## Cu3Au-type Pt3In, Y_In, 1 in 8
rMS-RPBEl results
remark: doubtful: it includes the strain energy of another functional's geometry
substitution energy: -2.36 eV

## PtPd3 [P-6m2], (11-20) surface, 5.5 Å film
optB88-vdW results
D(E) averaged from about 0.2 eV below to about 0.2 eV above EF: 1.935 states/eV per atom

## CaAu2GaAl(1 0 0) slab [P4/nmm, No. 129], 8.6 Å film
r2SCAN+SOC results
remark: doubtful
D(E) averaged from about 0.2 eV below to about 0.2 eV above EF: 0.370 states/eV per atom

## Ca2PdZn7 [P-4m2, No. 115], V_Zn[0] (site 5 of 5), 30-atom cell, from the pure elements
DFT (r2SCAN) results
remark: doubtful
ΔEf: 0.83 eV

## TiNi2Si2 [I4/mmm, No. 139], Al_Si, 5.56% Al
DFT (r2SCAN) results
D(E) averaged from about 0.4 eV below to about 0.4 eV above EF: 0.661 states/eV per atom

## MgGa5AlN2P5 [P1, No. 1], middle pair
DFT (r2SCAN) results
cell parameter a: 6.314 Å
lattice constant b: 7.237 Å
c lattice constant: 11.88 Å
shortest Mg···Mg pair distance d_min: 4.247 Å

## BaPdInGa(11-20) slab [R3m, No. 160], 8.9 Å film
optB88-vdW results
electron work function: 2.80 eV

## tetrataenite (FeNi)
DFT (r2SCAN) results
volume per atom: 11.3 A^3/atom
expt.: volume = 11.49 Å³/atom (diffraction)

## ordered PtS0.5Se1.5 [P21/m, No. 11]
DFT-LDA results
D(E) averaged from about 0.4 eV below to about 0.4 eV above EF: 0.219 states/eV per atom

## ordered HfS0.8Se1.2 [P-1, No. 2], As_S (site 2 of 2), 1 in 8
DFT (r2SCAN) results
computed largest eigenvalue gap in the neighborhood of the Fermi level: 0.763 eV
computed ε(lowest unoccupied) − ε(highest occupied): 0.000 eV
expt.: undoped HfS0.8Se1.2 (alloy, CdI2-type layered hexagonal, P-3m1): band gap = 1.54 eV (300 K, optical absorption)

## TaW2S4Se2, vanadium atom occupying a Ta lattice site in a sheet, 1 in 5
DFT (PBEsol) results
remark: doubtful
total spin moment ms of the cell: 0.791 Bohr magnetons

## HgTlCl [P4/nmm], (100) surface, 10.9 Å film
r2SCAN+SOC results
IP: 4.94 eV